r²SCAN run on rhombohedral YCaAs2 (space group R-3m, No. 166) finished: computed band gap = 0.00 eV
DD-r²SCANH with spin-orbit coupling run on hexagonal NbKS2 (space group P6_3/mmc, No. 194) finished: computed band gap = 1.15 eV
r²SCAN+U run on BaCu6O4 (space group Pbcn) finished: computed band gap = 1.67 eV
HSE06 run on tetragonal thorium oxytelluride (space group P4/nmm, No. 129) finished: computed band gap = 0.89 eV; vs lab value: optical gap = 1.45 eV (at an unstated temperature, by optical absorption, on a single crystal)
HSE06 run on triclinic Bi2CaO4 (space group P1, No. 1) finished: computed band gap = 3.95 eV
HSE06 run on trigonal MnCoNaGeO6 (space group P312, No. 149) finished: computed band gap = 4.02 eV
HSE06 run on monoclinic TiGe2O6 (space group C2/c, No. 15) finished: computed band gap = 5.13 eV
HSE06 run on orthorhombic Ga5InN6 (space group Pmc2_1, No. 26) finished: computed band gap = 2.61 eV
r²SCAN run on Mg2GeS4 (space group Cmcm) finished: computed band gap = 2.87 eV
r²SCAN+rVV10 run on orthorhombic NbCaO3 (space group Pnma, No. 62) finished: computed band gap = 0.00 eV
LDA run on hexagonal barium nickelate (space group P6_3cm, No. 185) finished: computed band gap = 1.04 eV
G0W0 with spin-orbit coupling run on monoclinic Hg2GeTe4 (space group Pc, No. 7) finished: computed band gap = 0.68 eV; vs lab value: Hg2GeTe4 (I-4): band gap = 0.4 eV (polycrystal, Goldsmid-Sharp estimate from the measured Seebeck maximum)